orthorhombic V2C (vanadium hemicarbide) (space group Pbcn) / DFT (r2SCAN) / cell volume per atom 11 Å³/atom; vs observed: volume = 10.99 Å³/atom (diffraction)
tetragonal ZrSiO4 (zirconium(IV) silicate) (space group I4_1/amd) / a learned potential, at 300 K with vibrations, on a structure that the potential relaxed and DFT didn't / volume at 300 K from a machine-learned potential including vibrational effects 10.87 Å³/atom; vs observed: volume = 10.93 Å³/atom (diffraction)